Experimentally, BaTiSi3O9 (P-6c2) has a volume of 13.31 Å³/atom (diffraction). r2SCAN+D4 predicts that benitoite-type BaTiSi3O9 has a volume of 13.3 Å³ per atom.
Experimentally, GdRu2 (P63/mmc) has a = 5.276, c = 8.904 Å (MgZn2 type (C14)). HSE06+D3 gives C14 GdRu2 a lattice constant a of 5.153 Å and a lattice constant c of 8.878 Å.
r2SCAN+D3 gives tetragonal BaFeSi4O10 [P4/ncc] (remark: D3 may have made this false) an elastic constant C33 of 96.5 GPa, an elastic constant C44 of 20.1 GPa and an elastic constant C66 of 46.3 GPa.
vdW-DF-cx gives ZrSi2 [Cmcm] a bulk modulus of 133 GPa.
LAK gives monoclinic niobium triselenide [P21/m] a magnetic moment of 0.00 μB per atom.
In the lab, Cs2SnBr6 (Fm-3m) shows a = 10.79 Å (J1_1 (K2PtCl6 type), diffraction). B3LYP predicts that vacancy-ordered double perovskite cesium hexabromostannate [Fm-3m] has a lattice constant a of 11.454 Å.
Measurements on Sb2O5 (C2/c) find a formation enthalpy of -971.9 kJ/mol (298 K). DFT-r2SCAN predicts that monoclinic antimony pentoxide [C2/c] has a formation energy of -1.42 eV per atom.
As measured, Cs2MgGe3Se8 (P212121) has a = 7.663, b = 12.724, c = 17.772 Å (293 K, diffraction, on the paper's own axes). DFT-r2SCAN gives Cs2MgGe3Se8 [P212121] a lattice constant a of 7.748 Å, a lattice constant b of 13.145 Å and a lattice constant c of 17.975 Å.
As measured, CuI (F-43m) has a static permittivity of 6.5. B3LYP gives zinc-blende copper(I) iodide a static dielectric constant of 7.4.
In experiments on TbPO4 (I41/amd), the refractive index is 1.866 (at 589 nm, along c). HSEsol gives TbPO4 [I41/amd] (remark: of the electrons alone, at long wavelengths) a refractive index of 1.75 and a birefringence of 0.0968.
vdW-DF3-opt2 gives delafossite cuprous ferrite (remark: the same as without the splitting, since it is a metal in vdW-DF3-opt2) a highest phonon at Γ with LO-TO splitting of 672 cm⁻¹.
r2SCANh predicts that A15 triniobium aluminide [Pm-3n] has a volume of 17.3 Å³ per atom.
Experimentally, Nb5Ga3 (I4/mcm) has a formation enthalpy of -212 kJ/mol, or -0.2747 eV/atom (powder, high-temperature direct synthesis calorimetry). vdW-DF3-opt2 gives tetragonal Nb5Ga3 [I4/mcm] a formation energy of -0.33 eV per atom.
Experimentally, Na3PS4 (P-421c) has a = 6.954, c = 7.088 Å (298 K, powder XRD). HSEsol predicts that tetragonal sodium thiophosphate [P-421c] has a lattice constant a of 6.885 Å and a lattice constant c of 7.031 Å.
revPBE predicts that orthorhombic chromium(III) oxychloride [Pmmn] (remark: it relaxed far from the starting structure) has a volume of 21.3 Å³ per atom.
In experiments on ZnSb (Pbca), the bulk modulus is 54.75 GPa (single crystal, 300 K, Hill average of ultrasonic elastic constants). MS2 gives orthorhombic ZnSb [Pbca] a bulk modulus of 58 GPa.